Calculated properties

MACE-MPA-0+D3(BJ) (machine-learned potential) run on LiAlSbNbO6 (Pm) finished: formation energy from the elements = -2.42 eV per atom
PBE+D3(BJ) run on SnPtS2Se2 (Pm), (001) in-plane biaxial strain of +4.5% finished: elastic strain energy = 34.56 meV/atom, average of the two in-plane principal stresses (tension taken as positive) = 5.716 GPa
LAK run on TiGeSi2N4O2 (P1) (remark: doubtful) finished: reciprocal of the direction-averaged inverse hole effective mass = 3.007 m0
GGA-PBE run on Hg2P3 (C2/m) (remark: doubtful: it includes the strain energy of another functional's geometry) finished: formation energy from the elements = 0.10 eV per atom
GGA-PBEsol run on Ta3Nb3Ga2 (Pmm2), on the lattice of Ta3Nb3Pb2 finished: density of electronic states g(E) within roughly 0.2 eV on either side of the Fermi level = 1.555 states/eV per atom
GGA-PBE run on Sn2SSe (Pmm2), +0.75% uniaxial strain along [001] finished: elastic strain energy = 0.142 meV/atom, uniaxial stress (tension positive) = 0.239 GPa
GGA-PBEsol run on SrPbNb2O6 (P4/mmm) finished: formation energy from the elements = -2.54 eV per atom
GGA-PBE run on AlWN2 (Imm2) finished: calculated energy gap = 0.00 eV
GFN1-xTB (tight binding) run on CaTi2O4 (Cmcm), under uniaxial strain of +1.6% in the [010] direction finished: average volume per atom = 7.6 Å³/atom [experiment: unstrained CaTi2O4 (Cmcm): volume 10.87 Å³/atom (diffraction)]
PBE+D3(BJ) run on Ga2PAs (P3m1) (remark: without LO-TO splitting) finished: top zone-centre optical mode = 359 cm⁻¹
EAM (force field) run on TiTaW2Co12 (Amm2), (001) plane strained biaxially by +1.5%, remaining dimensions unchanged finished: elastic strain energy = 7.271 meV/atom, average of the two in-plane principal stresses (tension taken as positive) = 6.052 GPa
GFN1-xTB (tight binding) run on 15R-silicon carbide, (0001) in-plane biaxial strain of -0.75% finished: average volume per atom = 11.2 Å³/atom [experiment: unstrained SiC (P3m1): volume 10.35 Å³/atom (diffraction)]
LAK run on A15 Ta3Sn finished: calculated energy gap = 0.00 eV [experiment: band gap 0 eV (A15, a metal, no gap)]
GGA-PBEsol run on SnTiSSe3, two-dimensional (2D) nanosheet finished: density of electronic states g(E) within roughly 0.2 eV on either side of the Fermi level = 0.207 states/eV per atom
GGA-PBEsol run on orthorhombic lanthanum dititanate (Cmc21), under uniaxial strain of -2.4% in the [010] direction finished: elastic strain energy = 4.414 meV/atom, uniaxial stress (tension positive) = -4.721 GPa
GGA-PBEsol run on MgCdSSe (R3m), uniaxial strain ∥ [0001]: +2.4%, transverse dimensions constant finished: mean nearest-neighbor separation = 2.518 Å, minimum distance from S to its nearest neighbors = 2.471 Å, first-shell S bond distance (max.) = 2.559 Å
PET-OMat-S (machine-learned potential) run on CdFeO2 (P4/mmm), on the lattice of MgCdO2 finished: c44 = 45.36 GPa, ν_VRH = 0.386, isotropic aggregate V_P = 5.354 km s⁻¹, speed of sound (shear waves, polycrystal) = 2.306 km s⁻¹, Θ_D (elastic) = 338.5 K
GGA-PBE run on AuAg (Pmmn) finished: density of electronic states g(E) within roughly 0.2 eV on either side of the Fermi level = 0.285 states/eV per atom, average Fermi velocity = 11.32 10⁵ m/s
Stillinger-Weber (force field) run on CdHg2Se3 (Imm2) finished: compression modulus = 52 GPa
GGA-PBE run on Sn7Si5 (P3m1), -1% biaxial strain in the (0001) plane (remark: doubtful) finished: elastic strain energy = 1.941 meV/atom
GGA-PBEsol run on ZrNiAl (P-62m), (11-20) in-plane biaxial strain of -1% finished: density of electronic states g(E) within roughly 0.2 eV on either side of the Fermi level = 0.518 states/eV per atom
TPSS run on CuVTeSe (Pmm2) finished: density of electronic states g(E) within roughly 0.2 eV on either side of the Fermi level = 0.299 states/eV per atom, average Fermi velocity = 3.067 10⁵ m/s, electron spin polarization in an energy window around E_F = 99.86 %, largest local spin magnetic moment μ_spin = 1.988 μ_B
r²SCAN run on In4P2AsSb (P-42m) (remark: doubtful: it includes the strain energy of another functional's geometry) finished: formation energy from the elements = -0.31 eV per atom
PET-OMat-S (machine-learned potential) run on MnNi2 (P-3m1) finished: c44 = 81.00 GPa, ν_VRH = 0.283, isotropic aggregate V_P = 5.807 km s⁻¹, speed of sound (shear waves, polycrystal) = 3.196 km s⁻¹, Θ_D (elastic) = 480.5 K